Simulation summary

[r2SCAN] AgTi (#164), 4/4 superlattice: ρ(300 K) = 43 μΩ cm
[LDA] HgNa₂Rb₂As₂ (#166): formation energy per atom = -0.4 eV atom⁻¹
[HSE06] GaCuV₂ (#47): formation energy per atom = -0.1 eV atom⁻¹
[LAK] Pt₂VS₅Se (#156): calculated energy gap = 0.0 eV
[MS2] SnPbS₂ (#186): calculated energy gap = 0.7 eV [experiment: SnPbS2 (Pnma): optical gap 1.05 eV]
[PBEsol] ordered Ge₀.₃Si₀.₇ (#44): m_e* = 0.27 m_0
[HSEsol] Pd2Fe7 (P-31m), on the lattice of Co2Fe7: calculated energy gap = 0.0 eV
[r2SCAN+D3(BJ)] Sn₂GeSe₆ (#148) (remark: without LO-TO splitting): maximum zone-center phonon frequency (no LO-TO splitting) = 267 cm-1
[PBEsol] NaAgC2 (P4/mmm): volume per atom = 18 A^3/atom
[MACE-MPA-0 (machine-learned potential)] keutschite (Cu₂AgAsS₄): single-crystal elastic constant C44 = 21.68 GPa, ν_H = 0.354, longitudinal acoustic velocity (polycrystalline average) = 4.179 km s⁻¹, transverse acoustic velocity v_T in polycrystalline form = 1.987 km s⁻¹, Debye temperature derived from elastic moduli = 245.5 K
[WC] SnGeS4 (P-42c): m_e* = 0.23 m_0
[r2SCAN] GaAl2PBi2 (P3m1): formation energy per atom = -0.1 eV atom⁻¹
[r2SCAN] TaAg₃Se₄ (#215): volume per atom = 30 A^3/atom
[Stillinger-Weber (force field)] Cd3Zn2Se2Te3 (R3m): volume per atom = 29 A^3/atom
[r2SCAN] Cu₂Na₂SeTe (#187) (remark: doubtful: the gap is so narrow that the bands may be crossed or inverted): calculated E_g (direct) = 0.106 eV
[Hartree-Fock] HfAg₂Sr₂Se₅ (#12): calculated energy gap = 6.7 eV
[BEEF-vdW] ordered In₀.₅Ga₀.₅Te (#140), uniaxial strain ε = -1% along [100] (remark: doubtful: the gap is so narrow that the bands may be crossed or inverted): calculated E_g (direct) = 0.115 eV
[HSE12] ZrZnCu₂Se₄ (#121), [001], [100] shear strain component = +1.5%: calculated energy gap = 2.1 eV
[HISS] Mo2RhPt (Pmmm): density of states within about 0.2 eV of the Fermi energy = 0.494 states/eV per atom, average electron speed at the Fermi level = 5.856 10⁵ m/s
[vdW-DF-C09] ScGaAlN3 (I4mm), -1.6% uniaxial strain along [001]: energy relative to the unstrained structure = 2.396 meV/atom, uniaxial stress (tension positive) = -4.960 GPa
[PBEsol] Ga₄AuCuLa₆ (#139): volume per atom = 25 A^3/atom
[r2SCAN] Ag₂BaBr₈ (#97), uniaxial strain ε = -1% along [110] (remark: doubtful: it relaxed to a cell whose proportions differ from the given one's by over 8%; without LO-TO splitting): maximum zone-center phonon frequency (no LO-TO splitting) = 246 cm-1
[MACE-MPA-0 (machine-learned potential)] NiRuMo₂ (#47): formation energy per atom = 0.0 eV atom⁻¹
[HSE06] CdKAs (#129): calculated energy gap = 0.9 eV
[PET-OMAD-S (machine-learned potential)] AlGa₂PSb₂ (#44) (remark: without LO-TO splitting): maximum zone-center phonon frequency (no LO-TO splitting) = 377 cm-1
[HSE06] Ba2CuAgN (P4/mmm): single-crystal elastic constant C33 = 125.5 GPa, single-crystal elastic constant C44 = 18.57 GPa, ν_H = 0.281, longitudinal acoustic velocity (polycrystalline average) = 3.626 km s⁻¹, transverse acoustic velocity v_T in polycrystalline form = 2.000 km s⁻¹, Debye temperature derived from elastic moduli = 226.7 K
[LDA] InGa2BAs4 (Cm) (remark: doubtful: it includes the strain energy of another functional's geometry): formation energy per atom = -0.1 eV atom⁻¹
[r2SCAN] Sr₃BPO₃ (#194): volume per atom = 19 A^3/atom [experiment: volume 19.02 Å³/atom (diffraction)]
[rigid-ion Morse (force field)] gahnite (zinc aluminate), uniaxial strain ε = -1.5% along [110] (remark: without LO-TO splitting): maximum zone-center phonon frequency (no LO-TO splitting) = 967 cm-1 [experiment: unstrained ZnAl2O4 (Fd-3m): highest zone-centre phonon 758 cm⁻¹ (single crystal, Raman)]
[r2SCAN] zinc-blende BeS (F-43m), -2% uniaxial strain along [001]: energy relative to the unstrained structure = 2.323 meV/atom, uniaxial stress (tension positive) = -2.478 GPa
[PBEsol] MAX-phase V₂CGe, at a pressure of 9 GPa: calculated energy gap = 0.0 eV [experiment: V2CGe (MAX phase, P63/mmc) at ambient pressure: band gap 0 eV (a metal, no gap)]
[r2SCAN] Zn₂Lu₂AsSbO₂ (#99): m_e* = 1.36 m_0